First-principles data

compound; symmetry; case; functional; remark; result; lab value
HfMnGe; P-62m; (10-10) surface, 22.6 Å film; PBEsol; -; "electronic density of states near the Fermi level (within about 0.2 eV) 0.895 states/eV per atom; maximum atom-resolved spin moment 2.756 μ_B"; -
AuAl; -; (100)-cut slab, film thickness ~13 Å; PBE; -; electronic density of states near the Fermi level (within about 0.2 eV) 0.273 states/eV per atom; -
Fe3Co2; -; (0001)-cut slab, slab thickness ca. 8 Å, Miller indices {111} referred to the underlying cubic lattice; LDA; -; "electronic density of states near the Fermi level (within about 0.2 eV) 1.025 states/eV per atom; spin polarisation in the vicinity of the Fermi level -58.25 %; maximum atom-resolved spin moment 2.545 μ_B"; -
AlB2-type YSi2(11-20); -; 6.1 Å thick layer; PBEsol; -; electronic density of states near the Fermi level (within about 0.2 eV) 0.387 states/eV per atom; -
MoN; P63/mmc; (10-10) surface, 12.3 Å film; r2SCAN; -; electronic density of states near the Fermi level (within about 0.2 eV) 0.509 states/eV per atom; -
KNiFeAs2; I-4m2, No. 119; -; PBE; doubtful; electronic density of states near the Fermi level (within about 0.2 eV) 0.503 states/eV per atom; -
Sb; -; (10-11)-cut slab, approximately 11 Å thick, with In on the outermost Sb sites; PBEsol; doubtful: a label or description may not fit the structure that was computed; electronic density of states near the Fermi level (within about 0.2 eV) 0.322 states/eV per atom; -
GeSb2Te4(10-11); R-3m, No. 166; 3.7 Å thick layer; PBEsol; -; electronic density of states near the Fermi level (within about 0.2 eV) 0.517 states/eV per atom; -
ZrN; -; (10-10)-cut slab, approximately 8 Å thick, with Mo on the outermost Zr sites; r2SCAN; -; "electronic density of states near the Fermi level (within about 0.2 eV) 0.337 states/eV per atom; spin polarisation in the vicinity of the Fermi level 16.31 %; maximum atom-resolved spin moment 0.594 μ_B"; -
Sb4As3Br3; C2/m, No. 12; -; r²SCAN+D3(BJ); -; electronic density of states near the Fermi level (within about 0.2 eV) 0.108 states/eV per atom; -
Nb2WMo2(0001); R-3m, No. 166; 13.8 Å thick layer; optB86b-vdW; -; electronic density of states near the Fermi level (within about 0.2 eV) 0.780 states/eV per atom; -
TiWSi4; F222; (110) surface, 6.1 Å film; rev-vdW-DF2; -; electronic density of states near the Fermi level (within about 0.2 eV) 0.631 states/eV per atom; -
CrSb; -; (10-10) film, about 10 Å thick, with P for the outermost Sb; PBE; -; "electronic density of states near the Fermi level (within about 0.2 eV) 0.603 states/eV per atom; spin polarisation in the vicinity of the Fermi level 45.48 %; maximum atom-resolved spin moment 3.070 μ_B"; -
ZrTi5N6(100); C2/m, No. 12; 19.2 Å thick layer; vdW-DF-C09; -; electronic density of states near the Fermi level (within about 0.2 eV) 0.430 states/eV per atom; -
Ru2GeSi; P4/mmm; (110) surface, 8.3 Å film; WC; -; electronic density of states near the Fermi level (within about 0.2 eV) 0.464 states/eV per atom; -
CoSi2; -; (110)-cut slab, approximately 11 Å thick, with Pt on the outermost Si sites; WC; -; electronic density of states near the Fermi level (within about 0.2 eV) 0.636 states/eV per atom; -
PdNiGeSi(001); P21/m, No. 11; 12.0 Å thick layer; LDA; -; electronic density of states near the Fermi level (within about 0.2 eV) 0.392 states/eV per atom; -
InAl5; C2/m; (010) surface, 4.5 Å film; PBE; doubtful; electronic density of states near the Fermi level (within about 0.2 eV) 0.472 states/eV per atom; -
ThGe2(110); I41/amd, No. 141; 4.3 Å thick layer; PBEsol; -; electronic density of states near the Fermi level (within about 0.2 eV) 0.770 states/eV per atom; -
beta-PdCu(110); -; 18.8 Å thick layer; LDA; doubtful; electronic density of states near the Fermi level (within about 0.2 eV) 0.717 states/eV per atom; -
MnAs; Pnma, No. 62; -; AM05; -; "electronic density of states near the Fermi level (within about 0.2 eV) 0.551 states/eV per atom; spin polarisation in the vicinity of the Fermi level -37.37 %; maximum atom-resolved spin moment 1.655 μ_B"; MnAs (P63/mmc): ordered moment = 3.3 μB (for Mn, at 4 K, by neutron diffraction)
Y4AgHg2In; R-3m, No. 166; -; LDA; -; electronic density of states near the Fermi level (within about 0.2 eV) 1.037 states/eV per atom; -
TiMoRe2; Fm-3m, No. 225; -; r²SCAN+SOC; -; "electronic density of states near the Fermi level (within about 0.2 eV) 0.305 states/eV per atom; Fermi velocity averaged over the Fermi surface 3.580 10⁵ m/s"; -
Mn(001); Fm-3m, No. 225; 3.5 Å thick layer; PBE; doubtful; electronic density of states near the Fermi level (within about 0.2 eV) 1.692 states/eV per atom; -